At the DFT (r2SCAN) level, Zr2TiB2 in P4/mbm shows an average volume per atom of 14 Å³/atom.
According to DFT (r2SCAN), TiNi2Si2Bi in P4mm has an average volume per atom of 16 Å³/atom.
At the r²SCAN+U level, Ni2VO3(AsO4) in Cc shows an average volume per atom of 13 Å³/atom.
At the DFT (r2SCAN) level, Mg2ZrO3 in P-4m2 shows an average volume per atom of 11 Å³/atom.
At the DFT (r2SCAN) level, CaPtOF2 in Pmm2 shows an average volume per atom of 13 Å³/atom.
According to DFT (r2SCAN), Mn4Ni2Cu2N in I4/mmm has an average volume per atom of 12 Å³/atom.
According to hybrid DFT (HSE06), LiAlO2 in Pmmn has an average volume per atom of 8 Å³/atom. As measured, LiAlO2 (P41212) has a volume of 10.43 Å³/atom (345 K, diffraction).
According to r²SCAN+rVV10, Bi2S5 in P-1 has an average volume per atom of 24 Å³/atom.
According to r²SCAN+rVV10, WMo2O7 in P4/mbm has an average volume per atom of 12 Å³/atom.
At the r²SCAN+rVV10 level, Mo3Te5 in P-1 shows an average volume per atom of 27 Å³/atom.
At the DFT (r2SCAN) level, Zr6SnSi2 in Pnnm shows an average volume per atom of 21 Å³/atom.
According to HSEsol, VO in Pmmn has an average volume per atom of 9 Å³/atom. When VO (Fm-3m) is measured, the volume is 8.57 Å³/atom (diffraction).
According to r²SCAN+rVV10, Y2Cu3As4 in Cmcm has an average volume per atom of 18 Å³/atom.
At the DFT (r2SCAN) level, HfMnSn2 in Cmmm shows an average volume per atom of 22 Å³/atom.
According to DFT (r2SCAN), Zn3GaN3 in R3m has an average volume per atom of 12 Å³/atom.
At the DFT (r2SCAN) level, AuRuO2 in P-1 shows an average volume per atom of 12 Å³/atom.
According to r²SCAN+rVV10, K2NiAs2 in Cmcm has an average volume per atom of 26 Å³/atom. As measured, K2NiAs2 (Cmcm) has a volume of 26.32 Å³/atom (diffraction).
According to DFT (r2SCAN), YCu3O3 in Pnna has an average volume per atom of 13 Å³/atom.
At the r²SCAN+rVV10 level, Bi2ZrO5 in P4_2/n shows an average volume per atom of 16 Å³/atom.
According to r²SCAN+rVV10, AgSn2Bi3 in P4/mmm has an average volume per atom of 30 Å³/atom.
At the r²SCAN+rVV10 level, LaYNi2Te5 in P1 shows an average volume per atom of 26 Å³/atom.
At the r²SCAN+rVV10 level, PdScAlTe5 in P4/nmm shows an average volume per atom of 26 Å³/atom.
At the DFT (r2SCAN) level, TlCuFe2Se2S2 in P2 shows an average volume per atom of 25 Å³/atom.
According to r²SCAN+rVV10, Ge2WO5 in Cc has an average volume per atom of 16 Å³/atom.